We ran DFT (r2SCAN) on Sr2Zn3O5 [Immm] and found that its non-SOC r2SCAN band gap is 0.99 eV.
We ran DFT (r2SCAN) on Y2NiCuC [P4/mmm] and found that its imaginary part of the interband dielectric function at 0.5 eV is 36, its imaginary part of the interband dielectric function at 0.75 eV is 26, its imaginary part of the interband dielectric function at 1 eV is 20, its imaginary part of the interband dielectric function at 1.25 eV is 16, its imaginary part of the interband dielectric function at 1.5 eV is 13 and its imaginary part of the interband dielectric function at 2 eV is 13.
We ran DFT (r2SCAN) on hexagonal Zr5SiSb3 [P6_3/mcm] and found that its mean atoms-in-molecules (AIM) basin volume for Zr is 16.1 Å³, its mean atoms-in-molecules (AIM) basin volume for Si is 20.9 Å³ and its mean atoms-in-molecules (AIM) basin volume for Sb is 29.1 Å³.
We ran DFT (r2SCAN) on orthorhombic Mn2B3 [Cmcm] and found that its maximum spin moment within an atomic sphere is 2.79 μB.
When defect chalcopyrite manganese gallium selenide is calculated with DFT (r2SCAN), the elastic constant C11 is 55.6 GPa, the elastic constant C12 is 25.5 GPa, the elastic constant C13 is 32.7 GPa, the elastic constant C33 is 59.3 GPa, the elastic constant C44 is 31.6 GPa and the elastic constant C66 is 26.5 GPa.
When monoclinic Li4RhTiO6 [C2] is calculated with DFT (r2SCAN), the nearest-neighbour Ti–O distance is 1.93 Å, the nearest-neighbour Rh–O distance is 1.97 Å and the nearest-neighbour Li–O distance is 2.06 Å.
When hexagonal MnMoSe4 [P-6m2] is calculated with r2SCAN+rVV10, the maximum spin moment within an atomic sphere is 2.99 μB.
When monoclinic Cs4AgAuO [P2_1/m] is calculated with DFT (r2SCAN), the volume is 45.3 Å³/atom.
We ran DFT (r2SCAN) on cubic Ba2RhTiO6 [Fm-3m] and found that its imaginary part of the interband dielectric function at 3 eV is 5.7 and its imaginary part of the interband dielectric function at 5 eV is 7.9.
We ran DFT (r2SCAN) on orthorhombic Pr2Tl [Pmmn] and found that its mean atoms-in-molecules (AIM) basin volume for Pr is 27.2 Å³ and its mean atoms-in-molecules (AIM) basin volume for Tl is 41.4 Å³.
When rhombohedral Ca4Au3 [R-3m] is calculated with DFT (r2SCAN), the unscreened plasma energy of the conduction electrons is 3.51 eV, the smallest eigenvalue of the unscreened plasma frequency tensor is 3.36 eV, the first (lowest) plasmon energy is 10.47 eV, the plasmonic figure of merit −ε′/ε″ at 633 nm is 1.9, the absorptance averaged over the solar spectrum in the opaque limit is 31 % and the VLT (10 nm film) is 60 %.
We ran r2SCAN+U on MnNbMoO6 [P42nm] and found that its effective mass of electrons in the (001) plane is 1.9 m_0 and its electron effective mass along [001] is 32 m_0.
We ran r2SCAN+rVV10 on tetragonal BaSr2SbN [P4/mmm] and found that its number of 5p electrons per barium atom in filled states is 5.9, its centroid of the occupied Ba 5p PDOS (E_F = 0) is -13.43 eV, its number of 5s electrons per antimony atom in filled states is 1.8, its centroid of the occupied Sb 5s PDOS (E_F = 0) is -8.83 eV, its number of 5p electrons per antimony atom in filled states is 4.8 and its centroid of the occupied Sb 5p PDOS (E_F = 0) is -2.03 eV.
When tetragonal La4Sb2Te [I-42d] is calculated with r2SCAN+rVV10, the number of 5p electrons per antimony atom in filled states is 3.6, the centroid of the occupied Sb 5p PDOS (E_F = 0) is -2.52 eV, the number of 5s electrons per tellurium atom in filled states is 1.6, the centroid of the occupied Te 5s PDOS (E_F = 0) is -12.02 eV, the number of 5p electrons per tellurium atom in filled states is 4.3 and the centroid of the occupied Te 5p PDOS (E_F = 0) is -3.91 eV.
We ran DFT (r2SCAN) on cubic HfPtSi [F-43m] and found that its volume is 18.6 Å³/atom. In the lab, HfPtSi (Pnma) shows a volume of 15.91 Å³/atom (diffraction).
We ran r2SCAN+U on monoclinic Zn2NiTa2O8 [C2/c] and found that its nearest-neighbour Ta–O distance is 1.84 Å, its nearest-neighbour Zn–O distance is 1.94 Å and its nearest-neighbour Ni–O distance is 2.06 Å.
We ran DFT (r2SCAN) on Zr2BSe [R-3m] and found that its absolute value of the nuclear quadrupole coupling constant of boron is 0.052 MHz, its position of the highest-frequency peak in the boron NQR spectrum is 0.026 MHz, its V_zz(Se) is 3.36 ×10²¹ V/m² and its Se quadrupolar asymmetry parameter η_Q is 0.00.
When orthorhombic TiIr4Ga3 [Pmma] is calculated with DFT (r2SCAN), the ħω_p is 3.08 eV, the square root of the mean-square Fermi velocity is 3.34 ×10⁵ m/s, the ρλ is 22.4 ×10⁻¹⁶ Ω m², the minimum plasma energy ħω_p is 1.43 eV, the largest principal value of ω_p is 3.81 eV and the product of bulk resistivity and mean free path (ρ_0λ) along the optimal axis is 14.3 ×10⁻¹⁶ Ω m².
When Ta6C5 [C2/m] is calculated with DFT (r2SCAN), the spectral width of the indefinite-permittivity range is 0.00 eV and the absorptive part ε_2 of the interband dielectric function averaged from 800 to 2500 nm is 42.
We ran DFT (r2SCAN) on trigonal LiBaPt2Sn2 [P-3m1] and found that its CIELAB lightness is 80, its CIE a* is 1, its colour coordinate b* is 16 and its C* is 16.
When monoclinic Bi4O3(BO3)2 [P2_1/c] is calculated with DFT (r2SCAN), the energy separation between the two highest valence bands is 0.00 eV.
We ran DFT (r2SCAN) on monoclinic AgPd(SO4)2 [C2/m] and found that its compression modulus is 54 GPa.
We ran DFT (r2SCAN) on MgAu2ZnAl [P3m1] and found that its Au 5d projected DOS at the Fermi level (states/eV per Au atom) is 0.048, its Zn 3d projected DOS at the Fermi level (states/eV per Zn atom) is 0.006 and its Al 3p projected DOS at the Fermi level (states/eV per Al atom) is 0.42.
We ran DFT (r2SCAN) on tetragonal Pd4Sb [I4/m] and found that its Pd 4d projected DOS at the Fermi level (states/eV per Pd atom) is 0.36, its Sb 5s projected DOS at the Fermi level (states/eV per Sb atom) is 0.14 and its Sb 5p projected DOS at the Fermi level (states/eV per Sb atom) is 0.40.
We ran DFT (r2SCAN) on Ca2CuSn2 [C2/m] and found that its worst-axis ρ_0λ is 39.6 ×10⁻¹⁶ Ω m².
We ran r2SCAN+rVV10 on NOCl [P21/c] and found that its E_above_hull is 121 meV per atom, its cohesive energy of the solid is 3.06 eV atom⁻¹ and its ρ_calc is 1.98 g/cm³.
When rhombohedral Sr3Rh2Zn [R-3c] is calculated with DFT (r2SCAN), the abs. cross section per particle volume (small sphere in water, 400–700 nm) is 22 μm²/μm³ and the abs. cross section per particle volume (small sphere in water, 700–1350 nm) is 7.0 μm²/μm³.
We ran r2SCAN+U on monoclinic Cu2Fe2Ge4O13 [P2_1/m] and found that its E_above_hull is 27 meV per atom and its ρ_calc is 4.88 g/cm³.
When RbFeOsP2 [I-4m2] is calculated with DFT (r2SCAN), the nearest-neighbour Fe–P distance is 2.31 Å, the nearest-neighbour Os–P distance is 2.31 Å and the nearest-neighbour Rb–P distance is 3.49 Å.
We ran r2SCAN+rVV10 shifted to the HSE06 gap on tetragonal Cs2SBr4 [I4/mmm] and found that its n(0) is 1.94, its high-frequency dielectric constant is 3.78, its refractive index at 589 nm is 2.06, its optical anisotropy Δn in the long-wavelength limit is 0.473, its birefringence value (Δn) at λ = 589 nm is 0.600 and its ν_d is 11.
When MoZnAl2 [I4/mmm] is calculated with DFT (r2SCAN), the imaginary part of the interband dielectric function at 3 eV is 25 and the imaginary part of the interband dielectric function at 5 eV is 20.
We ran DFT (r2SCAN) on orthorhombic YSn5 [Pmmn] and found that its CIELAB lightness is 89, its CIE a* is -1, its colour coordinate b* is 1 and its C* is 1.